Simulation summary

* ZrHf3N4 (space group C2/m): DFT-PBE electronic density of states near the Fermi level (within about 0.4 eV) 0.301 states/eV per atom
* NiClI (space group R3m), two-dimensional crystal, 1-layer slab: PBE+D3(BJ) (remark: doubtful) ionization potential 4.86 eV
* sodium titanium tin oxide Na4TiSnO6 (space group C2): r²SCAN+D3(BJ) (remark: doubtful) harmonic average of the effective mass of holes over crystal directions 4.620 mₑ
* thortveitite-type Mg2As2O7 (space group C2/m), (110) surface plane, 5.1 Å thick: DFT-PBEsol average nearest-neighbour interatomic distance 1.748 Å, film thickness t from the outermost nuclear positions 4.248 Å, shortest interatomic distance d_min 1.674 Å
* beryllium iron nickel silicide BeFeNiSi (space group F-43m), (110) surface plane, 3.8 Å thick: PET-OMat-S (machine-learned potential) surface energy σ 2.07 J/m^2
* cadmium zinc sulfide CdZnS2 (space group P3m1), (11-20) surface plane, 3.9 Å thick: PBE0@PBE calculated band gap 4.49 eV
* fcc Ni, (001) surface plane, 10.6 Å thick: DFT (LDA) work function φ 4.98 eV [lab value: work function = 5.22 eV ((001) face)]
* magnesium cadmium zinc sulfide MgCd2ZnS4 (space group Cm), (010) surface plane, 10.0 Å thick: PBEsol+D3 calculated min. direct gap 2.379 eV
* EuAl4 (space group I4/mmm): DFT-PBE net magnetization 1.39 μ_B/atom [lab value: saturation moment per atom = 1.4 μB (tetragonal BaAl4-type, single crystal, 1.8 K, magnetisation isotherms up to 7 T)]
* rubidium potassium chloride RbKCl2 (space group R-3m), (11-20) surface plane, 6.8 Å thick: PBE0@PBE calculated band gap 6.07 eV
* NbWS3Se (space group P3m1), neutral H_{i}, 24-atom cell, chemical potentials of the pure elements: DFT (r2SCAN) (remark: doubtful: it includes the strain energy of another functional's geometry) E_f -0.41 eV
* SnGeSe2 (space group P2_1/m), two-dimensional crystal, number of layers: 2: rev-vdW-DF2 ionization potential 4.93 eV